At the HSE06@PBE level, Sr2BrCl2I (P-6m2, No. 187) shows a computed bandgap of 3.93 eV.
At the PBE level, the Hf_Zr defect (4-fold site) in ordered Zr0.75Ti0.25O2 (I-42m, No. 121) (site fraction 1/12) shows a computed largest eigenvalue gap in the neighborhood of the Fermi level of 3.403 eV and a computed energy separation between the highest filled and lowest empty states of 3.403 eV.
Experimentally, NbNO (P21/c) has a volume of 10.65 Å³/atom (diffraction). According to PET-OMat-S (machine-learned potential), beta-NbNO has an atomic volume of 11.1 Å³ per atom.
According to PET-MAD-S 1.6 (machine-learned potential), a neutral Ti-on-Zr antisite in ZrTiSi2 (Pmc21) (32-atom cell, from the pure elements) has an energy of formation of 0.40 eV.
Experimentally, ZrO2 (phase not stated) has an electron affinity of 2.5 eV. According to PBEsol, the (100) facet of t-ZrO2 (7.2 Å thick layer) has a CBM depth below vacuum of 2.47 eV.
At the r2SCAN level, the (11-20) facet of SnPbTe2 (R-3m, No. 166) (9.0 Å thick layer) (remark: doubtful: it includes the strain energy of another functional's geometry) shows a surface energy σ of 0.25 J m⁻².
At the PBE level, a neutral As vacancy (next to 3 La and 3 Sb) in LaSb2As3 (P-6m2) (24-atom cell) shows an electronic DOS in a window of about ±0.4 eV centered on the Fermi energy of 0.458 states/eV per atom.
At the LDA level, the (111) surface of diamond-cubic Ge (Fd-3m) (16.3 Å film, hydrogen-capped) shows a computed minimum direct band gap of 0.290 eV.
At the PBE level, the V_Se× defect (next to 1 Bi and 5 Sb) in a sheet of BiSb3Se3Te3 (20-atom host supercell) (remark: doubtful) shows an ionization energy of 4.45 eV.
At the PBEsol level, the V_Hf× defect (site 2 of 2) in ordered Hf0.75Ti0.25C (C2/m, No. 12) (32-atom supercell, referenced to the pure elements) shows an energy of formation of 9.35 eV.
Measurements on VBiO4 (Pbcn) find a volume of 13.44 Å³/atom (diffraction). At the PBE+U level, VBiO4 (P4/nbm, No. 125) shows an atomic volume of 13.0 Å³ per atom.
At the r2SCAN level, Cd substituting for Ga (6-fold site) in Pt2Ga3 (P-3m1) (5.56% Cd) shows an electronic DOS in a window of about ±0.4 eV centered on the Fermi energy of 0.222 states/eV per atom.
According to PBEsol, the (010) facet of Ga3As2Sb (Imm2, No. 44) (12.3 Å thick layer) has a CBM depth below vacuum of 4.05 eV.
At the vdW-DF-cx level, Al4Ni3 (C2/m, No. 12) shows an electronic DOS in a window of about ±0.2 eV centered on the Fermi energy of 0.496 states/eV per atom.
At the PBE level, NbTaN (P4/nmm, No. 129) shows an electronic DOS in a window of about ±0.2 eV centered on the Fermi energy of 0.597 states/eV per atom.
According to PBEsol, Sn3Zn2Cd2GeO12 (R3, No. 146) has a hole conductivity effective mass (directional harmonic mean) of 2.983 mₑ and an energy relative to the composition-weighted average of CdZnSn2O6 and CdZnGe2O6 in their R3 forms of 10.14 meV atom⁻¹.
According to LDA, a freestanding sheet of Sb2Te3 (R-3m, No. 166) (2 layers thick) has an ionization energy of 4.91 eV.
According to PBE, L10 PdNi has an atomic volume of 13.2 Å³ per atom.
According to PBEsol, a neutral O vacancy (1-fold site) in α-VSO5 (P4/n) (28-atom cell) has a total spin magnetic moment of the cell of 6 Bohr magnetons.
According to PBEsol, the (001) facet of zabuyelite (Li2CO3) (8.7 Å thick layer) has an ionization energy of 6.15 eV.
According to PBEsol, the (010) facet of ordered ThSi0.5Ge0.5 (Pmc2_1, No. 26) (17.6 Å thick layer) has a computed bandgap of 0.00 eV.
According to PBE, the (0001) surface of Mo3Sn (P63/mmc) (9.3 Å film) has an electronic DOS in a window of about ±0.2 eV centered on the Fermi energy of 0.469 states/eV per atom.
According to LDA, a (111)-oriented film of GaFe3 (approx. thickness 8 Å, Pt instead of the outermost Fe) has a computed bandgap of 0.00 eV.
According to PBEsol, the (100) facet of MoGeSi (I4mm, No. 107) (6.5 Å thick layer) has a nearest-neighbor distance averaged over all atoms of 2.561 angstrom, a vertical distance between the film's topmost and bottommost nuclei of 5.009 angstrom and a separation of the closest pair of atoms of 2.516 angstrom.
According to LDA, TiSnSr2O6 (P4/mmm, No. 123) has an atomic volume of 12.3 Å³ per atom.
In experiments on bulk ReSSe (alloy, P-1), the optical gap is 1.39 eV (exciton peak in optical absorption). At the optB88-vdW level, a freestanding sheet of ReSSe (P-3m1, No. 164) (3 layers thick) shows a computed bandgap of 0.00 eV.
According to PBE, GaAl3In4O12 (R3, No. 146) (remark: doubtful) has a hole conductivity effective mass (directional harmonic mean) of 2.165 mₑ.
At the PBEsol level, the (100) surface of GaAlS3 (C2/m) (7.6 Å film) shows a nearest-neighbor distance averaged over all atoms of 2.278 angstrom, a vertical distance between the film's topmost and bottommost nuclei of 5.466 angstrom and a separation of the closest pair of atoms of 2.241 angstrom.
At the MACE-MPA-0+D3(BJ) (machine-learned potential) level, TiSiO4 (P2) shows an E_form of -3.04 eV per atom.
At the PBE level, the (110) facet of ordered SrSe0.5S0.5 (P4/mmm, No. 123) (9.3 Å thick layer) shows an ionization energy of 4.55 eV.
At the PBEsol level, the V_Zn× defect (site 2 of 2) in Zn2MgO3 (C2/m, No. 12) (24-atom supercell, referenced to the pure elements) shows an energy of formation of 4.30 eV.
At the rev-vdW-DF2 level, a freestanding sheet of Bi2SbGaTe6 (Cm, No. 8) (1-layer-thick film) shows a nearest-neighbor distance averaged over all atoms of 2.930 angstrom, a thickness between the outermost atoms of 7.645 angstrom, a lattice parameter a of 4.240 angstrom and a unit-cell edge length b of 7.434 angstrom.